Formula	Space group	System	Functional	Remark	Result	measured
β-Ge3N4	P6_3/m, no. 176	-	r²SCAN+D3(BJ)	doubtful: it includes the strain energy of another functional's geometry	enthalpy of formation -0.2 eV atom⁻¹	Ge3N4 (phase not stated): formation enthalpy -65.3 kJ/mol (298 K)
HfNbTi2O8	Pmmm, no. 47	pressurized to 8 GPa	DFT-r2SCAN	-	V/N 11 A^3/atom	-
Ta3W2Al5	P4/mmm	on the lattice of Ta3W2Ru5	revTPSS	-	D(E) averaged from about 0.2 eV below to about 0.2 eV above EF 0.811 states/eV per atom	-
Ruddlesden–Popper Li2SrTa2O7	I4/mmm, no. 139	-	DFT-PBE	-	calculated minimum vertical band gap 2.717 eV	Li2SrTa2O7 (Cmcm): optical gap 3.9 eV (roughly, at an unstated temperature, by diffuse reflectance, on a powder)
Na3NiP2O8	C2/c, no. 15	-	PBE+U	-	unit-cell parameter a 9.279 Å; b-axis length 5.175 Å; c-axis lattice parameter 13.85 Å; conventional unit cell angle β 91.90 degrees	-
10H-ZnS	P6_3mc, no. 186	uniaxial [0001] strain of +1.2%	DFT-PBE	-	V/N 20 A^3/atom	unstrained ZnS (10-layer polytype, P63mc): volume 19.76 Å³/atom (diffraction)
K2TaNbO6	P4/mmm, no. 123	pressurized to 4 GPa	DFT-PBEsol	doubtful	electron effective mass m* 0.39 m₀	-
WSSe	-	atomically thin sheet, fixed PtSSe cell	DFT-r2SCAN	doubtful	work function 5.0 eV	-